Calculated properties

Q: What does PET-OMAD-S (machine-learned potential) give for orthorhombic Ga2STe2 in Imm2, No. 44?
A: The enthalpy of formation is -0.39 eV atom⁻¹.

Q: What does HSE give for cubic Ti6Ir7Al16 in Fm-3m, No. 225 (remark: doubtful)?
A: The density of states within about 0.4 eV of the Fermi energy is 0.405 states/eV per atom.

Task: estimate the LDA result for double perovskite Pb2CoTeO6 in C2/m, No. 12.
Answer: maximum atom-resolved spin moment 2.476 Bohr magnetons
In the lab, Pb2CoTeO6 (P21/c) shows an ordered moment of 2.43 μB (for Co, at 5 K, by neutron diffraction, on a powder).

Q: What does r²SCAN give for a (11-20) slab of rhombohedral Ca2LaBiO6 in R-3, No. 148 (12.0 Å thick)?
A: The specific surface energy is 0.96 J/m^2.

Task: estimate the HSE12s result for a (10-10) slab of hexagonal Mg2NiSi in P63/mmc, No. 194 (10.6 Å thick).
Answer: work function 3.44 eV

Task: estimate the HSE result for a (110) slab of orthorhombic NiMoO4 (nickel(II) molybdate) in Cmcm, No. 63 (4.7 Å thick).
Answer: specific surface energy 0.61 J/m^2

Task: estimate the GGA-PBEsol result for a neutral Sb vacancy (V_Sb) (5-fold site) in orthorhombic Sr2Rh4BiSb3 in C222, No. 21 (pure-element reservoirs, 30-atom supercell).
Answer: formation enthalpy 3.71 eV

Q: What does BEEF-vdW give for Bi incorporated on the Mn sublattice (Bi_Mn) in tetragonal MnFe2Al in I4/mmm, No. 139 (substitution level 1/8) (remark: doubtful: it includes the strain energy of another functional's geometry)?
A: The energy of substitution is 2.90 eV.

Task: estimate the r²SCAN result for a neutral Cu vacancy (V_Cu) in cubic NbCo4Cu in F-43m, No. 216 (24 atoms/cell) (remark: doubtful).
Answer: net magnetic moment of the simulation cell (spin only) 21.85 Bohr magnetons

Q: What does PET-MAD-S 1.6 (machine-learned potential) give for a neutral P antisite on the Sb site (P_Sb) (site 1 of 3) in monoclinic Ga8PAs4Sb3 in Cm, No. 8 (pure-element reservoirs, 32-atom supercell)?
A: The formation enthalpy is -0.45 eV.

Task: estimate the HSE result for Ti2Pd2GaSb in I-42d.
Answer: calculated largest eigenvalue gap in the neighborhood of the Fermi level 0.858 eV and calculated energy of the lowest unoccupied state relative to the highest occupied state 0.858 eV

Task: estimate the r²SCAN result for Mg2Hg3Zn2SbTe6 in P1 (close pair).
Answer: unit cell dimension a 8.990 angstrom, lattice parameter b 10.17 angstrom, c 11.80 angstrom and shortest Sb–Sb distance 3.871 angstrom

Q: What does LDA give for a (11-20) slab of trigonal ordered In0.75Al0.25As in P3m1, No. 156 (10.5 Å thick)?
A: The calculated energy gap is 0.90 eV.

Task: estimate the GGA-PBEsol result for a (11-20) slab of hexagonal Mg4IrPdIn2 in P-6m2, No. 187 (6.9 Å thick) (remark: doubtful).
Answer: density of states within about 0.2 eV of the Fermi energy 0.604 states/eV per atom

Q: What does vdW-DF2 give for the (010) surface of PbSnSSe in Cm (12.6 Å film)?
A: The ionization potential is 5.02 eV.

Task: estimate the GGA-PBEsol result for a (010) slab of orthorhombic Fe2Rh2Pt5 in Fmmm, No. 69 (11.4 Å thick).
Answer: total magnetic moment per atom 0.91 μB/atom

Task: estimate the HSE result for a (11-20) slab of hexagonal RbZnP in P-6m2, No. 187 (6.1 Å thick).
Answer: ionization potential 3.92 eV

Task: estimate the HSE result for tetragonal HfZr2AuN in P4/mmm, No. 123.
Answer: density of states within about 0.4 eV of the Fermi energy 0.438 states/eV per atom, G_Hill 96.93 GPa, VRH Young's modulus 245.9 GPa, energy of mixing ΔE_mix (reference states: Hf3AuN and Zr3AuN, both in space group Pm-3m) -2.383 meV/atom, VRH Poisson's ratio 0.269 and polycrystalline longitudinal sound velocity 5.275 km/s

Task: estimate the GGA-PBEsol result for a (10-10) thin film of Ti6CuTe2 (roughly 12 angstroms thick, using the ordered phase's crystallographic axes, outermost titanium atoms replaced by vanadium).
Answer: total magnetic moment per atom 0.32 μB/atom

Q: What does r²SCAN give for Mo substituting for Cu in orthorhombic Cu2GeSe3 in Imm2 (25% Mo)?
A: The density of states within about 0.4 eV of the Fermi energy is 0.307 states/eV per atom.

Q: What does PET-OMat-S (machine-learned potential) give for Au incorporated on the Ag sublattice (Au_Ag) in orthorhombic La4Pt3Ag in Pmm2, No. 25 (substitution level 1/4)?
A: The energy of substitution is -1.17 eV.

Q: What does HSE give for the (001) surface of Ba5As2 in C2/c (8.6 Å film)?
A: The density of states within about 0.2 eV of the Fermi energy is 0.618 states/eV per atom.

Task: estimate the MS-B86bl result for a neutral Pt antisite on the Se site (Pt_Se) (site 4 of 6) in trigonal Hf4PtSe6Te4 in P3m1, No. 156 (pure-element reservoirs, 45-atom supercell) (remark: doubtful: it includes the strain energy of another functional's geometry).
Answer: formation enthalpy 1.90 eV

Q: What does HSE give for a (100) slab of zircon-type EuCrO4 (3.6 Å thick)?
A: The electron affinity (EA) is 4.75 eV.